Compound	Space group	System	Functional	Remark	Atomic volume [Å3/atom]	experiment
AlZn2YMg	#119	-	LDA	-	18.5	-
Au2VNb2	#69	-	HSE06	-	16.6	-
GaHg2CuTe4	#8	-	HISS	-	30.8	-
CaLi2SiSTe3	Cm	-	mBEEF	doubtful: it relaxed to a cell whose proportions differ from the given one's by over 8%	27.3	-
CdPbSe2	#166	-	PBEsol	-	25.3	-
ordered MgTe0.25Se0.75	#221	-	r2SCAN	-	22.0	-
CuKS	#187	-	revTPSS	-	21.7	-
VNb2Ti	#216	-	PBEsol	-	16.1	-
Al2Zn4Ba2SiGe	#38	-	PET-OMat-S (machine-learned potential)	-	22.3	-
BaO	P63/mmc	-	rigid-ion Morse (force field)	-	25.9	-
AlBiO2S	#99	-	SevenNet-l3i5 (machine-learned potential)	-	15.5	-
InRhHf4	#123	-	PBEsol	-	19.9	-
In2CuAg	#38	-	PET-OMat-S (machine-learned potential)	-	20.1	-
Na2Al2S3Te	C2	-	r2SCAN	-	24.9	-
Hg2CdSeTe2	Imm2	at 3 GPa	HSE06	-	31.3	-
Ta2V	#164	-	LAK	-	17.5	-
Sc4Se3SCl4	#42	-2% isotropic strain within the (001) plane	LDA	-	22.0	-
ScAuO2	#166	-	r2SCAN	-	13.8	-
CdZn2BeSeTe3	#6	P = 8 GPa	HSE06	-	24.1	-
PtCoF6	#148	-	r2SCAN	-	12.3	volume = 12.46 Å³/atom (diffraction)
AuTa	#129	-	r2SCAN	-	17.5	-
Sr2Au2ZnSi5	Amm2	-0.5% uniaxial strain along [100]	r2SCAN+SOC	-	19.6	-
ordered GaSe1.75S0.25	#1	-	r2SCAN	-	25.9	-
magnesium metastannate	#12	-	r2SCAN	-	11.8	-
ordered Sr0.75Ca1.25As	#5	-	SOGGA	-	28.3	-
ordered Mg0.75Zn0.25O	#44	-	PET-MAD-S 1.6+D3(BJ) (machine-learned potential)	-	10.9	-
copper germanium telluride	#44	-	WC	-	26.7	-
Si2CN4	#41	-	PET-MAD-S 1.6 (machine-learned potential)	-	13.2	-
Ag2HgGeSe2Te2	Fmm2	+1.5% uniaxial strain along [100]	HSE06	-	29.8	-
Ti2ZrScP2	#107	-	r2SCAN	-	16.5	-
TiHf2Se5S	#8	-	r2SCAN+D3(BJ)	-	23.8	-
FrAtBrCl	#160	-	PET-MAD-S 1.6 (machine-learned potential)	-	40.2	-